DFT (LDA) gives SnCuRh₂ (I4/mmm) a density of states N(E) averaged over approximately E_F ± 0.4 eV of 0.491 states/eV per atom.

TASK gives SnGe3Pb8 (P3m1) a density of states N(E) averaged over approximately E_F ± 0.4 eV of 0.201 states/eV per atom.

As measured, CrB2 (P6/mmm) has an ordered moment of 0.5 μB (hexagonal C32 (AlB2-type), single crystal, for Cr, neutron scattering). DFT-HSE06 predicts that AlB2-type chromium diboride has a density of states N(E) averaged over approximately E_F ± 0.4 eV of 0.180 states/eV per atom, an electron spin polarization in an energy window around E_F of 15.36 % and a maximum atom-resolved spin moment of 2.434 μ_B.

DFT-r2SCAN gives Hf3V3C2N4 (P3m1) a density of states N(E) averaged over approximately E_F ± 0.4 eV of 0.537 states/eV per atom.

DFT-PBEsol predicts that BiIn₄Sb₃ (I4mm) has a density of states N(E) averaged over approximately E_F ± 0.4 eV of 0.358 states/eV per atom, an ω_max(Γ) of the simulation cell of 141.5 cm⁻¹ and an enthalpy of mixing ΔH_mix from the P4/nmm end members InBi and InSb of 2.440 meV/atom.

DFT (LDA) predicts that BaCdGa3 (F222) has a density of states N(E) averaged over approximately E_F ± 0.4 eV of 0.339 states/eV per atom.

DFT (LDA) gives Y₆Ge₃Se₂S (C2/m) a density of states N(E) averaged over approximately E_F ± 0.4 eV of 0.278 states/eV per atom.

TPSS gives hexagonal vanadium diboride a density of states N(E) averaged over approximately E_F ± 0.4 eV of 0.389 states/eV per atom.

r2SCAN+D3(BJ) gives Ta3C2As (P63/mmc) a density of states N(E) averaged over approximately E_F ± 0.4 eV of 0.408 states/eV per atom.

DFT-PBEsol gives Pt3Pd3Ag3InGa2 (Cmm2) a density of states N(E) averaged over approximately E_F ± 0.4 eV of 0.284 states/eV per atom, a polycrystalline shear modulus in the Voigt-Reuss-Hill approximation of 50.29 GPa, an isotropic Young's modulus in the Voigt–Reuss–Hill (VRH) scheme of 137.2 GPa, an ω_max(Γ) of the simulation cell of 215.2 cm⁻¹, an enthalpy of mixing ΔH_mix from the P4mm end members PtPdAgGa and PtPdAgIn of 21.57 meV/atom and a Poisson's ratio (Hill) of 0.364.

DFT-r2SCAN predicts that Ru₂FeNb₉ (C2/m) has a density of states N(E) averaged over approximately E_F ± 0.4 eV of 0.642 states/eV per atom, a polycrystalline shear modulus in the Voigt-Reuss-Hill approximation of 80.50 GPa, an isotropic Young's modulus in the Voigt–Reuss–Hill (VRH) scheme of 214.0 GPa, an ω_max(Γ) of the simulation cell of 265.5 cm⁻¹, an enthalpy of mixing ΔH_mix from the P4/mmm end members Nb₃Ru and Nb₃Fe of 19.70 meV/atom and a Poisson's ratio (Hill) of 0.329.

r2SCAN+D3(BJ) predicts that Rb2NbF4 (Fmmm) has a density of states N(E) averaged over approximately E_F ± 0.4 eV of 0.747 states/eV per atom.

LDA (VWN) predicts that GaPt₃ (Fmmm) has a density of states N(E) averaged over approximately E_F ± 0.4 eV of 0.869 states/eV per atom.

DFT-PBEsol gives Ni₄Mg₂As₃P (Amm2) a density of states N(E) averaged over approximately E_F ± 0.4 eV of 0.449 states/eV per atom and an ω_max(Γ) of the simulation cell of 420.3 cm⁻¹.

r2SCAN+rVV10 predicts that Ag3AlB8 (P6/mmm) has a density of states N(E) averaged over approximately E_F ± 0.4 eV of 0.216 states/eV per atom.

optPBE-vdW predicts that CSi₃ (P2/m) has a density of states N(E) averaged over approximately E_F ± 0.4 eV of 0.140 states/eV per atom and an ω_max(Γ) of the simulation cell of 762.3 cm⁻¹.

DFT-r2SCAN gives Sc4HfTiIn6 (I4/mmm) (+0.75% biaxial strain in the (001) plane) (remark: doubtful: two programs disagree under PBEsol) a density of states N(E) averaged over approximately E_F ± 0.4 eV of 0.583 states/eV per atom.

LDA (VWN) gives Ni₅Mo (P-1) a density of states N(E) averaged over approximately E_F ± 0.4 eV of 1.031 states/eV per atom.

DFT-HSE06 gives GaIn₃N₂Sb₂ (Cm) a density of states N(E) averaged over approximately E_F ± 0.4 eV of 0.110 states/eV per atom.

DFT-PBEsol gives HfMnFe6Al4 (C2/m) (remark: doubtful) a density of states N(E) averaged over approximately E_F ± 0.4 eV of 1.193 states/eV per atom and a maximum atom-resolved spin moment of 2.168 μ_B.

HSE06+D3(BJ) gives SnMo3S2Se6 (P3m1) a density of states N(E) averaged over approximately E_F ± 0.4 eV of 0.145 states/eV per atom.

DFT-PBEsol predicts that Co₃MnB₂ (Fmm2) has a density of states N(E) averaged over approximately E_F ± 0.4 eV of 0.874 states/eV per atom, an electron spin polarization in an energy window around E_F of -21.37 %, a polycrystalline shear modulus in the Voigt-Reuss-Hill approximation of 130.3 GPa, an isotropic Young's modulus in the Voigt–Reuss–Hill (VRH) scheme of 335.8 GPa, an ω_max(Γ) of the simulation cell of 583.9 cm⁻¹ and a maximum atom-resolved spin moment of 2.134 μ_B.

LDA (VWN) predicts that Zr8Pt2CuNi (I4/mmm) has a density of states N(E) averaged over approximately E_F ± 0.4 eV of 0.780 states/eV per atom.

HISS predicts that MoTa₄VC₆ (P-3m1) has a density of states N(E) averaged over approximately E_F ± 0.4 eV of 0.311 states/eV per atom.